With hybrid DFT (HSE06), we obtain for L12 Pt₃Fe (+1.6% biaxial strain in the (001) plane) (remark: not the ground state) a volume of 14.9 Å^3/atom. When unstrained Pt3Fe (Pm-3m) is measured, the volume is 14.42 Å³/atom (diffraction). With TM, we obtain for Ge2Si [Imm2] (-1.5% uniaxial strain along [001]) a volume of 21.4 Å^3/atom. Calculations on SrSiF6 [Fm-3m] with DFT (LDA) yield a volume of 16.5 Å^3/atom. Calculations on AlAuTe₂ [#122] with DFT (LDA) yield a volume of 28.7 Å^3/atom.